Computed values

crystal  symmetry  case  experimental value  functional  remark  result
TiRhCoGa  F-43m  -  -  HSE06 hybrid DFT  not the ground state  calculated Eg 0.00 eV
hexagonal La2O3  P-3m1  +3% shear strain between [1-100] and [0001]  unstrained La2O3 (P-3m1): band gap 5.4 eV (single crystal, optical absorption edge)  HSE06 hybrid DFT  -  calculated Eg 5.25 eV
triclinic C6H14N4O4Te2  P-1  under 0.5 GPa pressure  -  r²SCAN+D3(BJ)  -  mean atomic volume 11.1 A^3/atom
monoclinic LuBiO4 (lutetium bismuth oxide)  P21/c  -  -  DFT (PBEsol)  -  E_form -2.05 eV atom⁻¹
benitoite-type BaSi4O9  -  -  -  HSE06 hybrid DFT  -  calculated direct band gap 6.427 eV
tetragonal YLu2Au3 intermetallic  P4/mmm  -  -  PET-OMAD-S (machine-learned potential)  -  c44 36.34 GPa; Hill-averaged Poisson ratio 0.339; polycrystalline longitudinal sound velocity 3.245 km s⁻¹; polycrystalline shear wave velocity 1.600 km s⁻¹; ΘD (elastic) 192.1 K
trigonal Cu4In3Sn3 intermetallic  P3m1  -  -  PET-OMat-S (machine-learned potential)  without LO-TO splitting  maximum zone-center phonon frequency (no LO-TO splitting) 184 cm^-1
cubic CsBaH3 (cesium barium hydride)  Pm-3m  -  -  LAK  -  E_form -0.43 eV atom⁻¹
orthorhombic SrIn intermetallic  Cmcm  -  -  PET-OMAD-S (machine-learned potential)  -  mean atomic volume 34.2 A^3/atom
rhombohedral VCoNiSi3 (vanadium cobalt nickel silicide)  R3m  ε_[1-100] = +2.25%, uniaxial  -  HSE06 hybrid DFT  -  calculated direct band gap 1.264 eV; median optical transition energy 3.012 eV
monoclinic GaNaCl3Br  Cm  -  -  PBE0  -  calculated direct band gap 6.090 eV
monoclinic NbWSe5 (niobium tungsten selenide)  P21/m  -  -  r²SCAN+rVV10  -  mean atomic volume 22.0 A^3/atom